First-principles data

Task: estimate the GW (G₀W₀@PBE) result for Zn4PbSSe4 in R3m, no. 160.
Answer: computed lowest direct bandgap 1.579 eV

Q: What does HISS give for CuAg2AsTe4 in I-4, no. 82 ((110) in-plane biaxial strain of +2%) (remark: doubtful)?
A: The computed lowest direct bandgap is 0.530 eV.

Task: estimate the GGA-PBEsol result for Zn2BeMgTe4 in R3m, no. 160 ((10-10) in-plane biaxial strain of -0.8%).
Answer: computed lowest direct bandgap 1.642 eV

Task: estimate the HSE06 result for wulfenite (PbMoO4) in I41/a (at 9 GPa).
Answer: computed lowest direct bandgap 3.282 eV

Task: estimate the GW (G₀W₀@r²SCAN) result for ZrTiO4 in Pmc21, no. 26 (lattice parameters set to TiGeO4 values).
Answer: computed lowest direct bandgap 5.389 eV
In the lab, unstrained ZrTiO4 (alloy, Pbcn) shows a band gap of 3.65 eV (diffuse reflectance at room temperature).

Q: What does GGA-PBEsol give for SrO in F-43m, no. 216 (lattice parameters set to BaO values)?
A: The computed lowest direct bandgap is 2.641 eV.
Measurements on unstrained SrO (NaCl structure, Fm-3m) find a smallest direct gap of 5.79 eV (2 K, at X).

Task: estimate the HSE06 result for TiHf2S3Se3 in P3m1, no. 156.
Answer: computed lowest direct bandgap 1.028 eV

Q: What does HSE06+D3 give for F in R-3m, no. 166?
A: The computed lowest direct bandgap is 6.100 eV.

Task: estimate the WC result for BiAu5F8 in C2/m, no. 12.
Answer: computed lowest direct bandgap 0.824 eV

Q: What does LDA give for Mg2SeTe in I-42d, no. 122 (at 6 gigapascals)?
A: The computed lowest direct bandgap is 2.611 eV.

Q: What does HSE06 give for GaInNa2H4 in Amm2, no. 38?
A: The computed lowest direct bandgap is 1.550 eV.

Q: What does optPBE-vdW give for Pb2MgS3 in Immm, no. 71?
A: The computed lowest direct bandgap is 1.380 eV.

Q: What does mTASK give for V2O5 in C2/m, no. 12 (lattice parameters set to Nb2O5 values)?
A: The computed lowest direct bandgap is 1.523 eV.
In the lab, unstrained V2O5 (Pmmn) shows a smallest direct gap of 2.3 eV (powder, diffuse reflectance).

Q: What does r²SCAN give for spinel CdIn2O4 in Fd-3m (+1% uniaxial strain along [001])?
A: The computed lowest direct bandgap is 1.619 eV.

Q: What does r²SCAN+D3(BJ)-ATM give for ZrTi2Sr3O9 in P-3m1, no. 164 (+2.4% (0001) biaxial strain, out-of-plane dimension fixed)?
A: The computed lowest direct bandgap is 2.656 eV.

Task: estimate the LDA result for Sn3Hf2S10 in P-3m1, no. 164 ([11-20], [0001] shear strain component = +1.8%).
Answer: computed lowest direct bandgap 1.542 eV